Calculated properties

## Ga$_{2}$ZnCo in I4/mmm, spin polarisation off
r2SCAN+rVV10 results
cell volume per atom: 12.9 Å³/atom

## Zr3AlC3 in P63/mmc
DFT (r2SCAN) results
cell volume per atom: 14.1 Å³/atom

## AlInAg$_{2}$Te$_{4}$ in I-4
revTPSS results
cell volume per atom: 32.1 Å³/atom

## FeSmCaO$_{4}$ in Aem2
r2SCAN+U results
cell volume per atom: 12.6 Å³/atom

## ZnAl2GeSb4 in Pmn21
r2SCAN+rVV10 results
cell volume per atom: 28.6 Å³/atom

## beta-MnB
DFT (r2SCAN) results
cell volume per atom: 8.3 Å³/atom
measured: volume 8.58 Å³/atom (diffraction)

## Pd3Te2 in Cmcm
DFT (r2SCAN) results
cell volume per atom: 19.8 Å³/atom

## MgSc$_{3}$B$_{8}$ in P6/mmm
DFT (r2SCAN) results
cell volume per atom: 9.9 Å³/atom

## Zn$_{2}$MgCaO$_{4}$ in Cmc2$_{1}$
DFT (r2SCAN) results
cell volume per atom: 13.0 Å³/atom

## Al$_{2}$MgSiAs$_{4}$ in I-42m
hybrid DFT (HSE06) results
cell volume per atom: 23.1 Å³/atom

## Mg3Sb2 in Ia-3
DFT (r2SCAN) results
cell volume per atom: 29.5 Å³/atom
measured: Mg3Sb2 (P-3m1): volume 26.18 Å³/atom (diffraction)

## ScCsSe$_{2}$ in R-3m
r2SCAN+rVV10 results
cell volume per atom: 28.7 Å³/atom

## Al$_{2}$BeSe$_{4}$ in I-42m
r2SCAN+rVV10 results
cell volume per atom: 22.2 Å³/atom

## 2H-WTe$_{2}$ in P6$_{3}$/mmc
hybrid DFT (HSE06) results
cell volume per atom: 27.2 Å³/atom

## V$_{6}$Cd$_{3}$HgAg$_{2}$Sr$_{4}$O$_{24}$ in P1
DFT (r2SCAN) results
cell volume per atom: 14.6 Å³/atom

## L12 Fe3Pd in Pm-3m
DFT (r2SCAN) results
cell volume per atom: 13.0 Å³/atom
measured: volume 13.91 Å³/atom (diffraction)